Computed values

Within PET-OMat-S+D3(BJ) (machine-learned potential), a sheet of InS is found to have an energy of formation of -0.54 eV/atom. FeGaO6Sb2 (#146) was studied in r²SCAN (remark: not the ground state; doubtful: it includes the strain energy of another functional's geometry), where its energy of formation equals -1.57 eV/atom. BiLiO6Sn2 (#146) was studied in PBEsol, where its mean electron mass equals 0.96 m_e. Within PET-OMAD-S (machine-learned potential), Cd2Pb2SSe2Te (#7) (2 + 2 superlattice) is found to have a volume of 25.9 Å³/atom. Within HSE06@PBE, Cs4LiAgBi2 (Amm2) (2 + 2 superlattice) is found to have a computed band gap of 1.12 eV. HfN2Sc (#123) (3 + 3 superlattice) was studied in PBE, where its density of states within about 0.4 eV of the Fermi level equals 0.204 states/eV per atom, its shear modulus (Hill average) equals 170.2 GPa, its Young's modulus (Hill average) equals 410.0 GPa, its Poisson's ratio (Hill average) equals 0.204, its longitudinal speed of sound in a polycrystal equals 7.134 km/s and its transverse speed of sound in a polycrystal equals 4.349 km/s. Within r²SCAN, C6GeSi (#115) (1 + 1 superlattice) is found to have a computed band gap of 1.60 eV. A sheet of PtNiSe2 (two layers, turned 180°, Se over Pt) was studied in LDA, where its density of states within about 0.2 eV of the Fermi level equals 0.607 states/eV per atom. Within PBE, CeCu2SiGe (I4mm) is found to have a computed band gap of 0.00 eV. Within optB88-vdW, C2NPTa2Zr2 (#123) (1 + 1 superlattice) is found to have a computed band gap of 0.00 eV. Within LDA, InN4ScY2 (#166) (1 + 1 superlattice) is found to have a computed band gap of 0.72 eV. CNTaW (#156) (2 + 2 superlattice) was studied in SCAN, where its density of states within about 0.4 eV of the Fermi level equals 0.298 states/eV per atom. Within revPBE, GePdPtSi (#6) (1 + 1 superlattice) is found to have a density of states within about 0.4 eV of the Fermi level of 0.280 states/eV per atom. Within GLLB-SC, CuAu-ordered GaAlAs2 (P-4m2) (remark: doubtful) is found to have a mean electron mass of 0.16 m_e. zirconium(IV) carbide (#194) was studied in TPSS, where its density of states within about 0.4 eV of the Fermi level equals 0.172 states/eV per atom. As2BrCa2IMg2 (#25) (2 + 2 superlattice) was studied in PET-OMat-S (machine-learned potential), where its volume equals 35.4 Å³/atom. An isolated sheet of tungsten(IV) selenide was studied in LDA, where its ionization energy equals 5.36 eV. ZrMoN2 (P-6m2) was studied in PBE, where its density of states within about 0.4 eV of the Fermi level equals 0.434 states/eV per atom. wurtzite zinc monoselenide (#186) was studied in LDA, where its volume equals 21.6 Å³/atom. Experiment gives it a volume of 22.39 Å³/atom (diffraction). Ba2Bi (#139) was studied in r²SCAN, where its energy of formation equals -1.00 eV/atom. A sheet of InSe (two layers, turned 180°, Se over a hollow) was studied in PBE+D3, where its ionization energy equals 5.67 eV. Within GFN1-xTB (tight binding), AlAsGaP (#115) (2 + 2 superlattice) is found to have a volume of 22.3 Å³/atom. An isolated sheet of iron dibromide (two layers, turned 180°, Br over Br) was studied in rev-vdW-DF2, where its work function equals 5.42 eV. Within PBE+D3(BJ), an isolated sheet of zirconium disulphide (two layers, turned 180°, S over Zr) is found to have an electron affinity of 5.37 eV. Within PBEsol, HfPd2Sn2Zr (#115) (1 + 1 superlattice) is found to have an energy of formation of -0.80 eV/atom. Mn2Ni2SSeTe2 (#156) (1 + 1 superlattice) was studied in PBE (remark: doubtful), where its volume equals 18.3 Å³/atom. AlGaP2 (#156) (4 + 4 superlattice) was studied in PBE, where its density equals 3.158 g/cm³, its mean distance to the nearest neighbour equals 2.381 Å, its lattice constant a equals 3.884 Å, its lattice constant c equals 25.54 Å, its mean distance from Al to its 4 nearest neighbours equals 2.382 Å and its mean distance from Ga to its 4 nearest neighbours equals 2.385 Å. An isolated sheet of BiGeSbTe4 (two layers, parallel, Te over Te) was studied in LDA (remark: doubtful), where its work function equals 5.39 eV. Within PBEsol, MnP-type palladium monosilicide is found to have an energy of formation of -0.61 eV/atom. In experiments on PdSi (Pnma), the formation enthalpy is -54 kJ/mol, or -0.28 eV/atom. LaYO3 (P3m1) (1 + 1 superlattice) was studied in PBEsol, where its static permittivity equals 21.7. In the lab, LaYO3 (Pnma) shows a static permittivity of 29 (film, La2O3 and Y2O3 combined 1:1). Ni2In-type FeGeNi was studied in r²SCAN, where its computed band gap equals 0.00 eV. VW (P4/mmm) (3 + 3 superlattice) was studied in PBE, where its density equals 13.13 g/cm³, its mean distance to the nearest neighbour equals 2.668 Å, its lattice constant a equals 3.112 Å, its lattice constant c equals 9.194 Å, its mean distance from V to its 8 nearest neighbours equals 2.653 Å and its mean distance from W to its 8 nearest neighbours equals 2.711 Å.